Calculated properties

Compound	Symmetry	Case	Method	Remark	Result	experimental value
CsCl-type cesium bromide	-	under 8 GPa pressure	PBEsol	-	unit-cell parameter a 3.899 Å; ρ_calc 5.962 g/cm^3; average nearest-neighbor distance 3.377 Å; minimum distance from Br to its nearest neighbors 3.377 Å; maximum first-shell Br–neighbour separation r_max 3.377 Å; volume change -22.61 %	CsBr (CsCl type, Pm-3m) at ambient pressure: a = 4.286 Å (298 K); CsBr (cubic, Pm-3m) at ambient pressure: density = 4.44 g/cm³
trigonal PbBe2P2	P-3m1, no. 164	-	r2SCAN	-	ρ_calc 5.566 g/cm^3; average nearest-neighbor distance 2.394 Å; unit-cell parameter a 3.741 Å; unit-cell edge length c 7.070 Å; mean distance d_avg of the 6 nearest atoms from the Pb site 3.018 Å	-
Cr3Si-type V3Pt	-	-	r2SCAN	-	mean atomic volume 13.7 A^3/atom	volume = 13.89 Å³/atom (diffraction)
cubic Li4IBr3	Pm-3m, no. 221	-	LDA	-	compression modulus 31 GPa	-
alpha-titanium	P63/mmc, no. 194	under 3 GPa pressure	r2SCAN	without LO-TO splitting	highest Γ-point phonon frequency 184 cm⁻¹	-
Ba2SO	P4/mmm	-	LDA	-	mean atomic volume 26.4 A^3/atom	-
hexagonal HgZnS2	P63mc, no. 186	-	PBEsol	-	unit-cell parameter a 3.954 Å; unit-cell edge length c 13.11 Å; ρ_calc 6.175 g/cm^3; average nearest-neighbor distance 2.375 Å	-
γ-titanium aluminide	P4/mmm, no. 123	(001)-plane biaxial strain: +3%	optB88-vdW	-	theoretical E_gap 0.00 eV	unstrained TiAl (phase not stated): band gap = 0 eV (metallic, no gap)